rev-vdW-DF2 gives rhombohedral ScGeBiTe₄ (R3m, No. 160) an average volume per atom of 30.6 Å3/atom.

As measured, TiO2 (I41/amd) has a volume of 11.36 Å³/atom (diffraction). Buckingham (force field) gives anatase TiO₂ (I4₁/amd, No. 141) an average volume per atom of 11.3 Å3/atom.